{"compound": "AgHg2AlSe4", "space_group": "I-42m", "method": "DFT-LDA", "remark": "without LO-TO splitting", "top optical phonon [cm⁻¹]": 353}
{"compound": "tetragonal MgNb2Ru3", "space_group": "P4/mmm", "method": "r2SCAN meta-GGA", "remark": "without LO-TO splitting", "top optical phonon [cm⁻¹]": 341}
{"compound": "rhombohedral BiInSe3", "space_group": "R3m", "method": "r²SCAN+D3(BJ)", "remark": "without LO-TO splitting", "top optical phonon [cm⁻¹]": 195}
{"compound": "alpha-O", "space_group": "C2/m", "method": "rVV10", "remark": "without LO-TO splitting", "top optical phonon [cm⁻¹]": 1495}
{"compound": "rhombohedral La2AsTe", "space_group": "R-3m", "system": "biaxially strained by +1% in the (11-20) plane, cell otherwise fixed", "method": "DFT (PBEsol)", "remark": "without LO-TO splitting", "top optical phonon [cm⁻¹]": 170}
{"compound": "K2AgF3", "space_group": "Immm", "method": "PET-MAD-S 1.6 (machine-learned potential)", "remark": "without LO-TO splitting", "top optical phonon [cm⁻¹]": 251}
{"compound": "trigonal AgGaS2", "space_group": "P3m1", "method": "DFT (PBEsol)", "remark": "without LO-TO splitting", "top optical phonon [cm⁻¹]": 367, "observed": "AgGaS2 (I-42d): highest zone-centre phonon 368.3 cm⁻¹ (E(TO) mode)"}
{"compound": "orthorhombic BaSrLa2Au8", "space_group": "Immm", "method": "DFT (PBEsol)", "remark": "without LO-TO splitting", "top optical phonon [cm⁻¹]": 135}
{"compound": "tetragonal TiVCo2P2", "space_group": "P-4m2", "method": "DFT (PBEsol)", "remark": "without LO-TO splitting", "top optical phonon [cm⁻¹]": 383}
{"compound": "monoclinic Sr2ThCu2S5", "space_group": "C2/m", "method": "HISS+SOC", "remark": "without LO-TO splitting", "top optical phonon [cm⁻¹]": 339}
{"compound": "Sc4BSe3", "space_group": "Cmmm", "method": "DFT (PBEsol)", "remark": "without LO-TO splitting", "top optical phonon [cm⁻¹]": 481}
{"compound": "hexagonal Ti3AsN2", "space_group": "P6_3/mmc", "method": "DFT (PBEsol)", "remark": "without LO-TO splitting", "top optical phonon [cm⁻¹]": 550}
{"compound": "orthorhombic PtZn3", "space_group": "Pmm2", "method": "HSE12s", "remark": "without LO-TO splitting", "top optical phonon [cm⁻¹]": 213}
{"compound": "beta-GaSe", "space_group": "P63/mmc", "system": "+2% biaxial strain in the (10-10) plane", "method": "r²SCAN+D3(BJ)", "remark": "without LO-TO splitting", "top optical phonon [cm⁻¹]": 306, "observed": "unstrained GaSe (hexagonal layered (beta), P63/mmc): highest zone-centre phonon 306.4 cm⁻¹ (single crystal, Raman scattering)"}
{"compound": "tetragonal Fe2SiGe", "space_group": "P4/mmm", "method": "HSE06 hybrid DFT", "remark": "without LO-TO splitting", "top optical phonon [cm⁻¹]": 363}
{"compound": "trigonal NbWSSe3", "space_group": "P3m1", "method": "GFN1-xTB (tight binding)", "remark": "without LO-TO splitting", "top optical phonon [cm⁻¹]": 402}
{"compound": "Ba2SrRuO6", "space_group": "I4/m", "method": "DFT (PBEsol)", "remark": "not the ground state; without LO-TO splitting", "top optical phonon [cm⁻¹]": 730}
{"compound": "CsK4CuO2S", "space_group": "P4/mmm", "system": "on the lattice of RbK4CuO2S", "method": "HISS+SOC", "remark": "without LO-TO splitting", "top optical phonon [cm⁻¹]": 687}
{"compound": "cubic V2WMo", "space_group": "Fm-3m", "system": "at p = 6 GPa", "method": "DFT (PBEsol)", "remark": "without LO-TO splitting", "top optical phonon [cm⁻¹]": 306}
{"compound": "monoclinic ScInS3", "space_group": "P2_1/m", "system": "-0.75% axial strain in the [010] direction", "method": "rVV10", "remark": "without LO-TO splitting", "top optical phonon [cm⁻¹]": 357}
{"compound": "Be2Zn3CdSe2Te4", "space_group": "C2", "system": "-2% uniaxial strain along [100]", "method": "PET-OMat-S (machine-learned potential)", "remark": "without LO-TO splitting", "top optical phonon [cm⁻¹]": 456}
{"compound": "orthorhombic Au2TeS", "space_group": "Cmc2_1", "method": "DFT (PBEsol)", "remark": "without LO-TO splitting", "top optical phonon [cm⁻¹]": 272}
{"compound": "trigonal Nb4TiMo", "space_group": "P-3m1", "method": "MACE-MPA-0 (machine-learned potential)", "remark": "without LO-TO splitting", "top optical phonon [cm⁻¹]": 227}
{"compound": "cubic CaMgGe", "space_group": "F-43m", "method": "PBEsol+D3", "remark": "without LO-TO splitting", "top optical phonon [cm⁻¹]": 230}
{"compound": "tetragonal SrMoF6", "space_group": "I4/m", "system": "[110] axis strained by +2%, remaining dimensions unchanged", "method": "r2SCAN meta-GGA", "remark": "doubtful: the run may have ended in a false, metastable or unconverged electronic or spin state; without LO-TO splitting", "top optical phonon [cm⁻¹]": 630}
{"compound": "orthorhombic Cd2InPN4", "space_group": "Pmn2_1", "system": "in the unit cell of Mg2InPN4", "method": "r²SCAN+D4", "remark": "without LO-TO splitting", "top optical phonon [cm⁻¹]": 1049}
{"compound": "NbSnS2Se2", "space_group": "P-3m1", "system": "+2.4% biaxial strain in the (0001) plane, other dimensions held", "method": "rVV10", "remark": "without LO-TO splitting", "top optical phonon [cm⁻¹]": 320}
{"compound": "rhombohedral CsC2N2Br", "space_group": "R-3m", "method": "r2SCAN meta-GGA", "remark": "without LO-TO splitting", "top optical phonon [cm⁻¹]": 2207}
{"compound": "tetragonal Li2CuAsS4", "space_group": "I-42m", "method": "MACE-MPA-0 (machine-learned potential)", "remark": "without LO-TO splitting", "top optical phonon [cm⁻¹]": 358}
{"compound": "tetragonal TiPt6Pd", "space_group": "P4/mmm", "system": "+1% equibiaxial strain in (001)", "method": "r2SCAN meta-GGA", "remark": "without LO-TO splitting", "top optical phonon [cm⁻¹]": 190}
{"compound": "rhombohedral AgGeP", "space_group": "R3m", "system": "in the unit cell of AgSiP", "method": "r2SCAN meta-GGA", "remark": "without LO-TO splitting", "top optical phonon [cm⁻¹]": 461}
{"compound": "monoclinic Cd3Sc3Sb3SeS2", "space_group": "Cm", "method": "PET-OMat-S (machine-learned potential)", "remark": "without LO-TO splitting", "top optical phonon [cm⁻¹]": 320}